palladium ditelluride (PdTe₂) in Pa3̄, (110)-oriented surface, slab: large / r2SCAN / E_ads(H) from r2SCAN: 0.07 eV / energy of adsorption of CO (r²SCAN meta-GGA): -0.77 eV / r²SCAN adsorption energy difference ΔE_H − ΔE_CO: 0.84 eV
Ti₄C₂S₃ in P6₃/mmc / r2SCAN / net magnetic moment μ: 0.00 μB per atom
(001)-oriented Pd₂RuZr₂ surface in I4/mmm / learned potential, on a structure that it relaxed and DFT didn't / MLIP adsorption energy of H (MLIP-relaxed structure, no DFT relaxation): -0.31 eV / MLIP adsorption energy of OH at the MLIP-relaxed geometry, without DFT relaxation: -0.66 eV / machine-learning force field (MLFF) ΔE_ads(H) − ΔE_ads(OH) after MLFF relaxation with no DFT refinement: 0.35 eV
(101̄)-oriented double perovskite tricalcium tellurate surface / r2SCAN (remark: perhaps lowered by a distortion) / surface energy per unit area: 1.34 J m⁻²
Be₂ZrC₂ in P3̄m1 / a learned potential, on a structure that the potential relaxed and DFT didn't / mean atomic volume of the structure optimised with a machine-learned potential and not with DFT: 9.31 Å³ per atom / formation energy from a machine-learning potential on its own relaxed structure without DFT relaxation: -0.540 eV per atom / MLIP energy above competing phases (MLIP-relaxed structure, no DFT relaxation): 83 meV atom⁻¹
Hf4Ta2TlB8Bi in Imm2 / r2SCAN / E_form: -0.77 eV per atom
CdLi₄Ge₂TeSe₆ in Cc / r2SCAN / net magnetic moment μ: 0.00 μB per atom
Cs2Lu4MgTe8 in Pmma, (100) surface / r²SCAN+rVV10 / ionization potential (semilocal DFT): 4.76 eV / E_vac − E_CBM (semilocal DFT): 3.44 eV
Al₃AsS₃ in Cmc2₁ / r2SCAN / bulk modulus B: 49 GPa
V₆Sr₄Ba₆O₂₅ in P1, oxygen self-interstitial / r2SCAN / single-atom oxygen binding energy in the host: 1.08 eV / ΔV on adding one O atom: -6.7 Å3 / change in total magnetization of the cell upon insertion of one O atom: 0.00 Bohr magnetons
Ba₄AsTe₂Br in I4/mmm / r²SCAN+rVV10 / E_form: -1.98 eV per atom
Sn₃GaCuMgAs₆ in P3m1 / r²SCAN+rVV10 / E_form: -0.12 eV per atom
Ga₄ZrTm in I4̄m2 / r2SCAN / shear modulus G: 61 GPa / Young's modulus E: 148 GPa
B20 manganese silicide in P2₁3 / r2SCAN / E_form: -0.33 eV per atom [lab value: formation enthalpy -14.48 kcal/mol, or -0.314 eV/atom (298 K)]
GaTaIr₂ in I4/mmm / r2SCAN / E_form: -0.66 eV per atom
Ti2Fe4GeSi in P4/mmm / r2SCAN / shear modulus G: 162 GPa / Young's modulus E: 396 GPa
(0001)-oriented Ga₈Pt₅Cs surface in P3̄m1 / RPBE / surface energy per unit area: 0.02 J m⁻²
chromium orthoborate (CrBO₃) in Pnma / HSE06 / E_form: -2.40 eV per atom
Tb₃AsSe₃ in I4₁32 / r²SCAN+rVV10 (remark: 4f levels left out) / calculated band gap E_g: 0.71 eV
magnesium ditantalate (MgTa₂O₆) in I4₁/amd / HSE06 / calculated smallest valence-to-conduction band separation at the same k-point: 4.36 eV / density: 6.95 g cm⁻³ / decomposition energy (negative if stable): 46 meV atom⁻¹ [lab value: MgTa2O6 (P42/mnm): band gap 4.28 eV (absorption edge in optical transmission)]
HfAl₄CSe₆ in F4̄3m / r2SCAN / E_form: -0.92 eV per atom
HgAg₂SiSe₂S₂ in C2 / r2SCAN / formation energy of the most stable exchange antisite pair: 0.15 eV
(001)-oriented Zn₂Hg₂Pt₃ surface in C2/m / RPBE (remark: relaxed again to a volume 12% larger than its try's) / H adsorption energy (RPBE): 0.11 eV / S adsorption energy (RPBE): -0.10 eV / difference in energy of adsorption (H minus S) at the GGA-RPBE level: 0.21 eV
Na2ZnF4 in Fd-3m / HSE06 / calculated smallest valence-to-conduction band separation at the same k-point: 7.23 eV
PbIn₃AuNa in Cmcm / r2SCAN / bulk modulus B: 46 GPa
Y₃Sb₅O₁₂ in I2₁3 / r2SCAN / E_form: -2.14 eV per atom
B₁₀O₉N₄ in P6̄ / r2SCAN / volume per atom: 11.8 Å³ per atom
KZnHTe in P21/m / r²SCAN+rVV10 / shear modulus G: 10 GPa / Young's modulus E: 24 GPa
(011)-oriented Sn₇Ga₁₆NiO₄₀ surface in Pmm2, NM calculation / PBEsol / surface energy per unit area: 1.03 J m⁻²
strontium dioxide (SrO₂) in I4/mmm / r²SCAN+rVV10 / density: 4.83 g cm⁻³ / cohesive energy: 4.71 eV per atom [lab value: density 4.78 g/cm³ (tetragonal, 298 K)]
SnRu₂Tm₂ in P4/mbm / r2SCAN / density: 10.73 g cm⁻³ / decomposition energy (negative if stable): 58 meV atom⁻¹ / DOS at the Fermi level: 0.38 per eV per atom
Sr₃N₂H₄ in R3̄m / r²SCAN+rVV10 / E_form: -0.77 eV per atom